[AM05] orthorhombic CrReB2 (Amm2) (remark: doubtful: it includes the strain energy of another functional's geometry): enthalpy of formation = -0.42 eV atom⁻¹
[r²SCAN+rVV10] rhombohedral In2MgP2 (R-3m): calculated band gap = 0.00 eV
[r²SCAN+D3(BJ)-ATM] hexagonal GaP, +1.5% biaxial strain in the (10-10) plane, other dimensions held: wavenumber of the lowest-lying optical phonon at the Brillouin zone centre (negative if imaginary) = 83.63 1/cm, direction-averaged optical dielectric constant = 9.291, long-wavelength index of refraction (isotropic average) = 3.048; vs measured: unstrained GaP (F-43m): electronic permittivity 9.1 (300 K); unstrained GaP (zincblende, F-43m): refractive index 3.45 (298 K)
[SevenNet-l3i5+D3(BJ) (machine-learned potential)] triclinic In6Te3Se2S (P1): bulk elastic modulus = 23 GPa
[r²SCAN] tetragonal Ru2YSrSi2 (P4mm): mass density = 5.600 g/cm^3, average nearest-neighbor distance = 2.632 Å, unit-cell edge length a = 4.227 Å, lattice constant c = 7.217 Å, average nearest-neighbor distance at the 10-coordinate Sr site = 3.333 Å
[SCAN+rVV10] Ta9Sn2Pb (C2/m), -3.6% biaxial strain in the (100) plane: density of states within about 0.4 eV of the Fermi energy = 0.897 states/eV per atom, total energy per atom referenced to zero strain = 20.05 meV per atom, ⟨σ∥⟩ (tension positive) = 0.554 GPa
[HSE06] LiHg2AlSe4 (I-4), +1% biaxial strain in the (110) plane: calculated band gap = 1.75 eV
[PBEsol] trigonal Zn2Mg2S3Se (P3m1): calculated direct band gap = 1.821 eV
[LDA] trigonal Mg3Pb3Se5Te (P3m1) (remark: doubtful: it includes the strain energy of another functional's geometry): enthalpy of formation = -0.65 eV atom⁻¹
[PBEsol] monoclinic ordered Hf0.5Zr0.5O2 (Pc), +0.5% biaxial strain in the (001) plane: cell volume per atom = 11.2 Å³/atom
[LDA] L21 AlRu2Nb, +1.5% biaxial strain in the (001) plane (remark: without LO-TO splitting): ω_max(Γ) = 311 1/cm
[PET-OMAD-S (machine-learned potential)] orthorhombic HfO2 (Pca2_1), -2% biaxial strain in the (001) plane: cell volume per atom = 10.6 Å³/atom; vs measured: unstrained HfO2 (P21/c): volume 11.53 Å³/atom (diffraction)
[OFR2] rhombohedral Al2SrSb2 (R-3m) (remark: doubtful: it includes the strain energy of another functional's geometry): enthalpy of formation = -0.52 eV atom⁻¹
[HSE06] löllingite (FeAs2): calculated direct band gap = 1.766 eV
[PBEsol] tetragonal HfLaNaO4 (P4/nmm): calculated band gap = 3.28 eV
[HSE06] tetragonal Zn2HgBeTe4 (P-4m2): calculated band gap = 1.70 eV
[PBEsol] Au2AgZn (C2/m): density of states within about 0.2 eV of the Fermi energy = 0.280 states/eV per atom, average electron speed at the Fermi level = 10.56 10⁵ m/s, shear modulus (VRH average) = 29.58 GPa, modulus of elasticity (Hill average) = 82.96 GPa, direction-averaged ωp = 7.833 eV, mean ρ0 × λ over crystal directions = 9.650 10⁻¹⁶ Ω m²
[MS0] Cu2SiS3 (Imm2), -2.25% biaxial strain in the (010) plane, other dimensions held: calculated band gap = 0.65 eV; vs measured: unstrained Cu2SiS3 (Cc): band gap 2.56 eV (powder)
[LDA] tetragonal GaAu2Y3 (P4/mmm), +0.75% uniaxial strain along [100]: density of states within about 0.2 eV of the Fermi energy = 0.610 states/eV per atom, total energy per atom referenced to zero strain = 0.321 meV per atom, stress along the uniaxial loading direction (positive for tension) = 0.559 GPa
[r²SCAN] rhombohedral In6AuAg2Ni3 (R-3): enthalpy of formation = -0.09 eV atom⁻¹
[PET-MAD-S 1.6 (machine-learned potential)] trigonal Al2GaInSb4 (P3m1) (remark: without LO-TO splitting): ω_max(Γ) = 322 1/cm
[r²SCAN] rhombohedral AgYOTe (R-3m): cell volume per atom = 20.9 Å³/atom
[Stillinger-Weber (force field)] ZnHg3S3Se (R3m): cell volume per atom = 24.3 Å³/atom
[HSE06] AgTlGeF6 (P312): wavenumber of the lowest-lying optical phonon at the Brillouin zone centre (negative if imaginary) = 23.90 1/cm
[HSE12] cubic AcSCl (F-43m), +0.5% biaxial strain in the (111) plane: calculated band gap = 5.08 eV
[r²SCAN+D3(BJ)] monoclinic Au2P2Se3S (Cm): mass density = 6.328 g/cm^3, average nearest-neighbor distance = 2.210 Å, unit-cell edge length a = 10.78 Å, length of lattice vector b = 6.707 Å, lattice constant c = 6.178 Å, conventional-cell β = 121.6 degrees
[r²SCAN] orthorhombic HgCs2ClBr3 (Immm), +0.5% biaxial strain in the (100) plane: unit-cell edge length a = 5.501 Å, length of lattice vector b = 5.642 Å, lattice constant c = 17.64 Å, mass density = 4.497 g/cm^3, average nearest-neighbor distance = 3.014 Å, shortest Cl–X distance (X in the first shell) = 2.751 Å
[PBEsol] tetragonal In3P2Sb (P-4m2): shear modulus (VRH average) = 26.18 GPa, modulus of elasticity (Hill average) = 68.10 GPa, elastic modulus C11 = 96.73 GPa, elastic modulus C12 = 30.23 GPa, elastic modulus C13 = 44.98 GPa, elastic modulus C33 = 78.91 GPa
[r²SCAN] Mg3CdTeS3 (R3m): static εr = 7.4
[PBEsol] monoclinic AlGaS2Se (Cm), +1% biaxial strain in the (100) plane, other dimensions held (remark: without LO-TO splitting): ω_max(Γ) = 483 1/cm
[HSE06] BaCd2S3 (Immm): calculated direct band gap = 1.864 eV
[r²SCAN] orthorhombic FeSi2 (Fmmm): cell volume per atom = 12.2 Å³/atom; vs measured: FeSi2 (P4/mmm): volume 12.47 Å³/atom (diffraction)